Computed values

formula & symmetry & system & experiment & method & remark & ionization potential [eV] \\
\hline
NaNO2 & Imm2 & (110) surface, 15.2 Å film & - & DFT (r2SCAN) & - & 6.0 \\
Sc2InN3 & P-3m1 & (10-10) surface, 11.2 Å film & - & DFT (r2SCAN) & - & 3.7 \\
ordered GeSb$_{2}$Se$_{0.5}$Te$_{3.5}$ & Cm & two-dimensional structure, 1 monolayer & - & DFT (LDA) & doubtful & 5.2 \\
GeTiO$_{3}$ & R$\bar{3}$ & two-dimensional structure, 2-layer-thick film & - & DFT (LDA) & doubtful: the cells may differ in a second way, such as a distortion that only some of them made, so their differences needn't come from the stated change & 5.5 \\
NaCl-type LuN & - & (0 0 1) facet, 11.9 Å thick & - & rev-vdW-DF2 & - & 3.6 \\
Zn$_{3}$SO$_{2}$ & Cmc2$_{1}$ & (1 1 0) facet, 5.2 Å thick & - & PW91 & - & 6.3 \\
Pb$_{5}$Ge$_{3}$Se$_{8}$ & - & two-dimensional structure & - & DFT (PBE) & doubtful & 4.2 \\
scandium indium nitride (ScIn$_{2}$N$_{3}$) & Cmc2$_{1}$ & (1 0 0) facet, 10.7 Å thick & - & DFT (r2SCAN) & - & 5.6 \\
beta-GaS & P6$_{3}$/mmc & two-dimensional structure, 2-layer-thick film & GaS (P63/mmc): ionisation energy 6.5 eV (ultraviolet photoemission in ultrahigh vacuum) & rev-vdW-DF2 & - & 6.1 \\
In$_{6}$Se$_{5}$S & Cm & two-dimensional structure, 2-layer-thick film & - & PBE+D3(BJ) & doubtful & 5.6 \\
PbSnTe3 & R3m & (11-20) surface, 4.3 Å film & - & optB88-vdW & - & 5.0 \\
rubidium lanthanum oxide (RbLaO$_{2}$) & R$\bar{3}$m & (11$\bar{2}$0) facet, 3.8 Å thick & - & DFT (PBE) & - & 3.3 \\
In4NP3 & R3m & (11-20) surface, 6.1 Å film & - & DFT (PBEsol) & - & 5.0 \\
As$_{2}$S$_{3}$ & - & neutral S vacancy (site 1 of 6) in a sheet, supercell of 20 atoms & - & DFT (PBEsol) & - & 5.6 \\
Ag$_{2}$HgSiTe$_{4}$ & I$\bar{4}$2m & (1 0 0) facet, 6.2 Å thick & - & DFT (LDA) & - & 5.2 \\
calcium bromide (CaBr$_{2}$) & - & two-dimensional structure & - & hybrid DFT (HSE06) & - & 8.5 \\
BiSbSeTe$_{2}$ & R3m & two-dimensional structure, 3-layer-thick film & - & HSE06@PBE & doubtful & 4.8 \\
ordered Ge$_{0.5}$Si$_{0.5}$O$_{2}$ & P2$_{1}$ & (0 0 1) facet, 21.4 Å thick & - & HSE06@PBE & - & 9.5 \\
α-LiAlO2 & R-3m & (11-20) surface, 5.6 Å film & - & DFT (PBE) & - & 6.0 \\
BN & P-6m2 & sheet, 2 layers & - & DFT (LDA) & doubtful & 6.1 \\
bismuth indium sulfide (BiInS$_{3}$) & P2$_{1}$/m & (0 1 0) facet, 7.7 Å thick & - & optB88-vdW & - & 5.7 \\
ordered AlP$_{0.5}$As$_{0.5}$ & R3m & (11$\bar{2}$0) facet, 7.9 Å thick & - & DFT (PBE) & - & 5.7 \\
anatase TiO$_{2}$ & - & (1 1 0) facet, 6.7 Å thick & TiO2 (anatase, I41/amd): ionisation energy 7.3 eV (valence band maximum relative to vacuum) & hybrid DFT (HSE06) & - & 7.5 \\
Pt$_{3}$Se$_{4}$S$_{2}$ & - & two-dimensional structure & - & DFT (r2SCAN) & - & 6.2 \\